DFT results

CuKTe2Zn [I-4m2] | r²SCAN+rVV10 | density: 5.30 g/cm^3 | energy above the convex hull of competing phases: 32 meV/atom | cohesive energy (E_coh): 2.97 eV/atom; vs measured: CuKTe2Zn (tetragonal, I4/mmm): density 5.172 g/cm³ (calculated from X-ray cell)
K6OS6Si2 [P21/c] | r²SCAN+rVV10 | bulk modulus B0: 26 GPa
O6PbSrTaTl [P21] | DD-r²SCANH with spin-orbit coupling | DD-r²SCANH direct–fundamental gap difference Eg,dir − Eg: 0.14 eV
CeS2Sc [P-3m1] | GGA-PBE | formation energy per atom: -1.85 eV/atom
BaSe3 [P-421m] | GW (G0W0 from r²SCAN) | computed energy band gap: 2.28 eV; vs measured: band gap 1.6 eV (powder, optical absorption edge)
Cs5Rb2Ni2F11 [I4mm] | r²SCAN | density: 4.79 g/cm^3 | energy above the convex hull of competing phases: 12 meV/atom | cohesive energy (E_coh): 3.93 eV/atom
Au7Sc22Sm4 [R-3] | r²SCAN | formation energy per atom: -0.40 eV/atom
Al3O12V5 [P1] | r²SCAN+U | mean atomic volume: 9.6 Å^3/atom
Li2MnNi4Ga3 [R3m] | r²SCAN | bulk modulus B0: 122 GPa
ordered CoTe0.5Se1.5 [P21] | r²SCAN | modulus of rigidity: 52 GPa | modulus of elasticity in tension: 128 GPa
MnNi4O5 [R-3m] | r²SCAN+U fit to orders | magnon band width W_mag (fit to spin configurations): 120 meV | mean-field Néel temperature T_N from energy mapping: 433 K
ordered MoTe1.25Se0.75 [P3m1] | HSE06 with spin-orbit coupling | computed energy band gap: 0.16 eV
Na2PPt [Cmcm] | r²SCAN | mean atomic volume: 20.1 Å^3/atom
AsClCu [R-3m] | r²SCAN | mean atomic volume: 21.5 Å^3/atom
Cl4CrK2 [P4/mmm] | r²SCAN+U+rVV10 | magnetic moment per atom: 0.00 Bohr magnetons per atom
FeLa4Mg3Ni16 [P-43m] | r²SCAN | largest site-resolved magnetic moment: 3.36 μ_B | Js: 0.23 T | absolute value of the spin polarization at EF: 71 % | ferromagnetic stabilization energy relative to the lowest competing magnetic order: 44.2 meV per magnetic atom
Cl8OOs2 [P-1] | r²SCAN+rVV10 | largest site-resolved magnetic moment: 0.84 μ_B | Js: 0.00 T | ferromagnetic stabilization energy relative to the lowest competing magnetic order: -142.2 meV per magnetic atom
HgSe [I4], spin-restricted | r²SCAN | mean atomic volume: 38.7 Å^3/atom; vs measured: HgSe (F-43m): volume 28.07 Å³/atom (diffraction)
Cl6CrCs2Pb [I4/mmm] | r²SCAN+U+rVV10 | mean atomic volume: 30.2 Å^3/atom
matlockite-type BaClF [P4/nmm] | GGA-PBE | formation energy per atom: -3.30 eV/atom
rock-salt MgS [Fm-3m] | the RPA on formation and cohesion (on PBEsol's orbitals) | cohesive energy in the random-phase approximation: 3.74 eV/atom | random-phase-approximation (RPA) formation energy: -1.72 eV/atom; vs measured: cohesive energy 4.04 eV per atom (with the zero-point energy taken out), formation enthalpy -348 kJ/mol (niningerite, 298.15 K)
AsCsHfMnS2 [Cmcm], transition: Néel | r²SCAN linear response, Monte Carlo | T_N (linear response): 374 K
Al2LaLi [Cmcm] | r²SCAN | formation energy per atom: -0.29 eV/atom
MgSnY [P4/nmm] | GGA-PBE | formation energy per atom: -0.53 eV/atom
La3Li4Sn4 [Immm] | r²SCAN | bulk modulus B0: 49 GPa
As2BaCu6 [P4/mmm] | r²SCAN | density: 7.29 g/cm^3 | energy above the convex hull of competing phases: 14 meV/atom | cohesive energy (E_coh): 3.79 eV/atom | total density of states (TDOS) at EF: 0.33 per eV per atom
C2F2Lu3Tb [R3m] | r²SCAN | formation energy per atom: -1.84 eV/atom
EuYbGa4 [P-6m2] | r²SCAN | largest site-resolved magnetic moment: 6.79 μ_B | Js: 0.00 T | absolute value of the spin polarization at EF: 0.0 % | ferromagnetic stabilization energy relative to the lowest competing magnetic order: -6 meV per magnetic atom
ordered Mg0.5Cd0.5Te [R3m] | r²SCAN+rVV10 | magnetic moment per atom: 0.00 Bohr magnetons per atom
ClI4InSn2 [Fmm2] | an optimally tuned hybrid (PBE-based, with a spin-orbit correction) | computed difference between the minimum direct gap and the fundamental gap with the optimally tuned hybrid functional: 0.23 eV
Li3BO3 [P63/m] | r²SCAN | computed direct band gap: 4.77 eV
MgHSCl [P63mc] | G0W0 from r²SCAN, before the exciton | computed QP gap Eg (G₀W₀, no e–h interaction): 6.32 eV